Simulation summary

AuHf<sub>3</sub>N [Pm-3m], (110) plane strained biaxially by +2%
functional: PET-OMat-S (machine-learned potential)
strain energy E<sub>s</sub>: 11.03 meV atom⁻¹
mean in-plane stress (negative in compression): 5.080 GPa

Hf3TiO8 [R-3m], at 8 GPa
functional: DFT-PBEsol
calculated lowest direct bandgap: 2.096 eV

C<sub>26</sub>H<sub>16</sub>Se<sub>2</sub> [P2<sub>1</sub>/c]
functional: rVV10
volume: 10 Å^3/atom

C<sub>4</sub>H<sub>5</sub>NO<sub>3</sub> [P2<sub>1</sub>2<sub>1</sub>2<sub>1</sub>], under an applied pressure of 3 GPa
functional: HSE06+D3
longest H bond length in the first coordination shell: 1.090 Å
change in cell volume: -13.58 %

Ta2NbMo5 [I4/mmm]
functional: WC
average DOS within approximately ±0.2 eV of the Fermi level: 0.539 states/eV per atom

1:2 ordered perovskite barium cobalt niobate, sheared by +6.75% between the [0001] and [11-20] axes
functional: AM05
average DOS within approximately ±0.4 eV of the Fermi level: 0.237 states/eV per atom
near-E<sub>F</sub> spin polarization: -85.91 %
maximum site-projected spin moment: 2.526 Bohr magnetons
experiment: unstrained Ba3CoNb2O9 (P-3m1): ordered moment 0.97 μB (for Co, 0.24 K, neutron powder diffraction)

NiSc<sub>3</sub> [Cmcm], (001) plane strained biaxially by -3%
functional: DFT-r2SCAN
longest Sc bond length in the first coordination shell: 2.591 Å
out-of-plane strain normal to (001): 2.841 %

Pb<sub>2</sub>SSe<sub>3</sub>Zn<sub>2</sub> [R3m]
functional: DFT-r2SCAN
hole eff. mass (directional harmonic avg.): 0.588 m₀

Ba<sub>2</sub>La<sub>2</sub>O<sub>5</sub> [P4/mmm], using the Ba<sub>2</sub>Y<sub>2</sub>O<sub>5</sub> cell parameters
functional: HSE06+BSE
real part of the complex refractive index at 589 nm with excitonic effects: 2.136

NPY<sub>2</sub> [P4/nmm], under an applied pressure of 2 GPa
functional: TM
average DOS within approximately ±0.2 eV of the Fermi level: 0.094 states/eV per atom

STe<sub>5</sub>Zn<sub>6</sub> [I222]
functional: DFT-PBEsol
average electron effective mass: 0.07 m₀

niobium pentafluoride [P4/n], under an applied pressure of 3 GPa
functional: r²SCAN+D3(BJ)
volume: 12 Å^3/atom
experiment: NbF5 (C2/m) at ambient pressure: volume 14.72 Å³/atom (diffraction)

Au<sub>2</sub>Ta [Immm]
functional: DFT-PBEsol
heat of formation: -0.1 eV atom⁻¹

NbPt2Co [P4/mmm]
functional: DFT-PBEsol
volume: 14 Å^3/atom

Br<sub>4</sub>CdV [C2/m], parallel spin alignment
functional: r²SCAN+D3(BJ)
maximum site-projected spin moment: 2.568 Bohr magnetons

CuPtZr<sub>4</sub> [I422]
functional: DFT (LDA)
calculated bandgap: 0.0 eV

Ag<sub>7</sub>Ga<sub>3</sub> [C2/m]
functional: DFT-r2SCAN
avg. NN distance at the Ga site (12 neighbors): 2.878 Å

IrMo<sub>2</sub>Pt<sub>5</sub> [Amm2]
functional: SOGGA
average DOS within approximately ±0.2 eV of the Fermi level: 0.839 states/eV per atom

Ag<sub>4</sub>Ba<sub>2</sub>InPb<sub>3</sub> [P-4m2]
functional: DFT-r2SCAN
average DOS within approximately ±0.2 eV of the Fermi level: 0.492 states/eV per atom

Pt<sub>2</sub>SSe [P-4m2]
functional: RPA@r²SCAN
heat of formation: -0.4 eV atom⁻¹

defect chalcopyrite cadmium aluminum selenide [I-4], biaxially strained by +1.6% in the (001) plane, cell otherwise fixed
functional: DFT-PBEsol
calculated lowest direct bandgap: 1.955 eV
experiment: unstrained CdAl2Se4 (I-4): band gap 3.08 eV (13 K, optical energy gap)

neptunium [P4/nmm]
functional: DFT-PBEsol
average DOS within approximately ±0.2 eV of the Fermi level: 2.075 states/eV per atom

Co<sub>5</sub>Ir [P4/mmm], (001) plane strained biaxially by -1.5%
functional: PBEsol+DMFT
largest local d moment surviving at long times in the paramagnet: 0.775 Bohr magnetons
largest instantaneous d-shell moment m<sub>inst</sub>: 1.619 Bohr magnetons
QP mass enhancement: 2.029

Fe<sub>2</sub>O<sub>10</sub>TiY<sub>4</sub> [I4/mmm]
functional: PBE+U
volume: 12 Å^3/atom